DFT results

formula	symmetry	system	theory	remark	result	lab value
HfSiC₂	R3m	(0001)-plane biaxial strain: +2.4%	r2SCAN meta-GGA	-	volume 13.6 Å3/atom	-
ordered Ta₀.₅Nb₀.₅Mo	Fm-3m	using the TaWMo₂ cell parameters	PET-MAD-S 1.6 (machine-learned potential)	-	arithmetic mean of the Voigt and Reuss shear moduli 77.28 GPa; E_Hill 202.5 GPa; elastic stiffness coefficient c11 299.6 GPa; elastic stiffness coefficient c12 116.6 GPa; elastic stiffness coefficient c44 69.01 GPa; Voigt-Reuss-Hill Poisson ratio ν_VRH 0.310	-
TaMoCAs	P3m1	-	DFT (PBEsol)	-	mass density 11.33 g/cm³; average nearest-neighbor distance 2.314 Å; lattice constant a 3.057 Å; c-axis length 6.585 Å; As-site bond length averaged over the 6 nearest neighbours 2.603 Å	-
half-Heusler LiZnAs	-	-	DFT (PBEsol)	-	arithmetic mean of the Voigt and Reuss shear moduli 43.90 GPa; E_Hill 106.0 GPa; elastic stiffness coefficient c11 109.8 GPa; elastic stiffness coefficient c12 35.65 GPa; elastic stiffness coefficient c44 49.16 GPa; maximum zone-centre vibrational frequency of the computational cell 372.6 cm⁻¹	-
antiperovskite Sc3InC	Pm-3m	-	DFT-LDA	-	volume 17.7 Å3/atom	-
ω-Ti	-	P = 12 GPa	DFT (PBE)	doubtful: the average over energy may be far from the value at the Fermi level itself, and can even change the other way	mean density of states in a window of roughly ±0.2 eV centred on E_F 0.909 states/eV per atom	-
Cd4SeS3	P-43m	-	DFT (PBEsol)	-	arithmetic mean of the Voigt and Reuss shear moduli 17.11 GPa; E_Hill 46.82 GPa; maximum zone-centre vibrational frequency of the computational cell 277.3 cm⁻¹; alloy formation enthalpy from the F-43m parent compounds CdS and CdSe 4.523 meV/atom; Voigt-Reuss-Hill Poisson ratio ν_VRH 0.368; v_L (polycrystal) 4.030 km s⁻¹	-
NaInS2	R-3m	-	HSE06 hybrid DFT	-	calculated bandgap energy 2.84 eV	band gap = 2.3 eV
NbMo	Pm-3m	-	DFT (PBE)	-	mean density of states in a window of roughly ±0.4 eV centred on E_F 0.699 states/eV per atom; mixing enthalpy (reference states: Mo and Nb, both in space group Im-3m) -124.7 meV/atom	-
L12 YPt₃	-	(001)-plane biaxial strain: +1%	r2SCAN meta-GGA	-	in-plane ρ_0 × λ (⊥ c) 11.07 10⁻¹⁶ Ω m²; ρλ along the c-axis 11.05 10⁻¹⁶ Ω m²; strain energy 2.564 meV/atom; direction-averaged in-plane stress σ_ip (positive for tension) 2.368 GPa	-
Ga₂AlN₃	P3m1	(0001)-plane biaxial strain: +2%	B3LYP	-	calculated lowest direct bandgap 3.854 eV	Ga2AlN3 (alloy, P63mc): band gap = 4.09 eV (film, photoluminescence peak)
La₂Te₂S	P-3m1	-	r2SCAN meta-GGA	-	calculated lowest direct bandgap 1.787 eV	-
hexagonal close-packed La	-	-	r2SCAN+SOC	-	volume 38.0 Å3/atom	La (Fm-3m): volume = 37.13 Å³/atom (diffraction)
AuCu3-type ScGa₃	-	-2.25% (111) biaxial strain, out-of-plane dimension fixed	DFT (PBEsol)	-	lowest zone-centre optic mode frequency (negative when imaginary) 140.0 cm⁻¹; phonon-limited basal-plane resistivity at 300 K 10.57 uOhm cm; phonon-limited resistivity along the c axis at 300 K 10.18 uOhm cm; mean free path of electrons at 300 K 10.26 nm	-
NbRu₃Al₂	P-3m1	-	DFT (PBEsol)	-	in-plane ρ_0 × λ (⊥ c) 14.77 10⁻¹⁶ Ω m²; ρλ along the c-axis 17.37 10⁻¹⁶ Ω m²; Voigt-Reuss-Hill Poisson ratio ν_VRH 0.292; v_L (polycrystal) 6.633 km s⁻¹; S-wave velocity of the polycrystalline material 3.597 km s⁻¹; Debye characteristic temperature from elastic data 496.1 K	-
CrB-type CaSi	Cmcm	+1.6% biaxial strain in the (001) plane	r2SCAN meta-GGA	-	volume 24.3 Å3/atom	unstrained CaSi (Cmcm): volume = 24.22 Å³/atom (diffraction)